| Crystal | Space group | System | Theory | Remark | Result | measured |
|---|---|---|---|---|---|---|
| Cd6ZnS7 | I-4m2, no. 119 | (110)-plane biaxial strain: -1% | PET-OMat-S+D3(BJ) (machine-learned potential) | - | E_strained − E_unstrained 0.816 meV/atom; mean biaxial stress (tension positive) -0.534 GPa | - |
| GeSe | Cmcm | - | rev-vdW-DF2 | - | E_f -0.2 eV/atom | GeSe (Pnma): formation enthalpy -50.3 kJ/mol (298.15 K) |
| ordered Ge0.75Si0.25 | C2/m, no. 12 | (100)-plane biaxial strain: +0.8% | Tersoff (force field) | - | E_strained − E_unstrained 1.652 meV/atom; mean biaxial stress (tension positive) 1.495 GPa | - |
| BaSnTi2O6 | Amm2, no. 38 | - | GGA-PBE | - | mean atomic volume 14 Å^3/atom | - |
| 1T-iridium ditelluride | - | (0001)-plane biaxial strain: +3% | r2SCAN+rVV10 | - | theoretical bandgap energy 0.0 eV | unstrained IrTe2 (C2/m): band gap 0 eV (a metal, no gap) |
| Sc2PbSnO6 | R-3, no. 148 | - | GGA-PBE | - | lowest optical-branch frequency at the BZ center (negative for an imaginary mode) 53.63 cm⁻¹; average high-frequency dielectric constant 4.914; zero-frequency electronic refractive index (directional average) 2.217; n_e − n_o -0.190 | - |
| SnSb2Te4 | I-4m2 | - | GGA-PBE | - | theoretical bandgap energy 0.0 eV | - |
| hexagonal gallium nitride | - | under 3 GPa | GGA-PBE | - | theoretical bandgap energy 1.8 eV | GaN (wurtzite, P63mc) at ambient pressure: band gap 3.44 eV (300 K) |
| BaSrTi2O6 | Fm-3m | - | GGA-PBE | doubtful: it includes the strain energy of another functional's geometry | E_f -3.1 eV/atom | - |
| ordered Hg0.8Zn0.2Te | Imm2, no. 44 | - | vdW-DF-cx | - | E_f -0.1 eV/atom | - |
| Ca2Bi2Se5 | P-3m1, no. 164 | - | rev-vdW-DF2 | - | hole effective mass (harmonic mean over directions) 0.365 m₀ | - |
| antimony phosphide | - | 2D sheet, in-plane strain: +3%, biaxial | revPBE+SOC | doubtful | E_vac − E_VBM 4.3 eV | - |